r2SCAN predicts that SnSi11 in P3m1 has a volume per atom of 21.2 Å³ per atom.

vdW-DF gives TaAgPtZn in I-4m2, No. 119 a volume per atom of 16.9 Å³ per atom.

PBEsol predicts that BaSr2Mg in P4mm, No. 99 has a volume per atom of 45.9 Å³ per atom.

rVV10 gives α-GaTe (+1.5% uniaxial strain parallel to [010]) a volume per atom of 31.5 Å³ per atom. When unstrained GaTe (C2/m) is measured, the volume is 29.94 Å³/atom (diffraction).

r2SCAN+rVV10 predicts that SnSi2P3 in P1, No. 1 has a volume per atom of 22.5 Å³ per atom.

HSE06 predicts that Y2ZrP3 in I4/mmm has a volume per atom of 20.9 Å³ per atom.

rVV10 gives MgGa2Se4 in R-3m a volume per atom of 25.1 Å³ per atom.

HSE06 predicts that Pb2SnS2Te in P-3m1, No. 164 (+1.2% uniaxial strain parallel to [0001]) has a volume per atom of 28.4 Å³ per atom.

r2SCAN0 predicts that SrNbNO2 in I4cm, No. 108 (+0.5% uniaxial strain parallel to [110]) has a volume per atom of 13.3 Å³ per atom.

PET-OMat-S (machine-learned potential) gives SnGe in C2/m (at 8 GPa) a volume per atom of 26.3 Å³ per atom.

r2SCAN predicts that In2Te3 in I41md has a volume per atom of 42.4 Å³ per atom. As measured, In2Te3 (F-43m) has a volume of 35.18 Å³/atom (diffraction).

mBEEF predicts that CsSbCl6 in R-3, No. 148 (ε_biax = -1.2% in the (0001) plane) has a volume per atom of 31.4 Å³ per atom.

MACE-MPA-0 (machine-learned potential) predicts that La2YO3 in P-3m1 has a volume per atom of 15.9 Å³ per atom.

HSE06+D3 gives AuC4N3 in Ima2 a volume per atom of 16.9 Å³ per atom.

PET-OMat-S (machine-learned potential) predicts that Li2BaS2 in I4/mmm has a volume per atom of 20.6 Å³ per atom.

PBEsol gives Ag3VTe4 in P-43m, No. 215 (ε_biax = -2% in the (110) plane) a volume per atom of 30.2 Å³ per atom.

GAM predicts that Ga3AsSb2 in P3m1 (at 8 GPa) has a volume per atom of 25.5 Å³ per atom.

SCAN0 predicts that CsNaLiTaS4 in I-4, No. 82 (pressure: 4 GPa) has a volume per atom of 24.4 Å³ per atom.

PBEsol gives Al2SiS in I-42d (-2% uniaxial strain along [100]) a volume per atom of 21.4 Å³ per atom.

OFR2 predicts that La3CoSn in Pm-3m, No. 221 has a volume per atom of 28.6 Å³ per atom.

r2SCAN+rVV10 predicts that LaAlGe in I4_1md, No. 109 has a volume per atom of 23.3 Å³ per atom. When it is measured, the volume is 23.23 Å³/atom (diffraction).

LDA gives Cd4ZnS5 in I-4m2, No. 119 a volume per atom of 22.9 Å³ per atom.

HSE06 predicts that PtSbTe in Pmn21 has a volume per atom of 24.7 Å³ per atom.

MACE-MPA-0 (machine-learned potential) gives VFe in C2/c, No. 15 a volume per atom of 12.0 Å³ per atom. Experimentally, VFe (Pm-3m) has a volume of 12.32 Å³/atom (diffraction).